Within r2SCAN+U, Ba$_8$Ni$_3$Ta$_4$O$_{24}$ (R-3m) is found to have a volume of 14.3 Å³/atom.
Within r2SCAN, Cs2Mg4SiF14 (C2/m) is found to have a volume of 13.4 Å³/atom.
Ba$_5$Ti$_3$O$_{10}$(O$_2$) (P4/nmm) was studied in r2SCAN+rVV10, where its volume equals 14.5 Å³/atom.
Y8HfN11 (P4mm) was studied in r2SCAN, where its volume equals 14.8 Å³/atom.
Ho$_4$Ag$_2$O$_7$ (C2/m) was studied in r2SCAN, where its volume equals 15.6 Å³/atom.
ordered ZnIn$_2$Se$_{3.75}$S$_{0.25}$ (P1) was studied in r2SCAN, where its volume equals 27.3 Å³/atom.
Within r2SCAN+rVV10, NiGaS2Cl (R3m) is found to have a volume of 19.4 Å³/atom.
Within r2SCAN+rVV10, AlV$_2$Se$_4$ (P2$_1$/m) is found to have a volume of 21.2 Å³/atom.
Within r2SCAN, Ba$_4$Ga$_2$O$_7$ (P2$_1$/c) is found to have a volume of 17.5 Å³/atom. In the lab, it shows a volume of 17.47 Å³/atom (diffraction).
Within r2SCAN+rVV10, Re$_3$As$_7$ (Im-3m) is found to have a volume of 16.8 Å³/atom. When it is measured, the volume is 16.54 Å³/atom (diffraction).
SiOSe3 (P31) was studied in r2SCAN+rVV10, where its volume equals 26.8 Å³/atom.
Within r2SCAN, ScFeP (Pnma) is found to have a volume of 14.4 Å³/atom.
Within r2SCAN, CsVTeO$_6$ (Ima2) is found to have a volume of 14.2 Å³/atom.
Within r2SCAN, rhombohedral LaAlO3 (R-3c) is found to have a volume of 10.9 Å³/atom. In experiments on it, the volume is 11.05 Å³/atom (diffraction).
Within r2SCAN, Ca$_2$TiO$_4$ (Fd-3m) is found to have a volume of 13.4 Å³/atom.
Within r2SCAN, CoAl (Imma) (ISPIN = 1) is found to have a volume of 11.6 Å³/atom.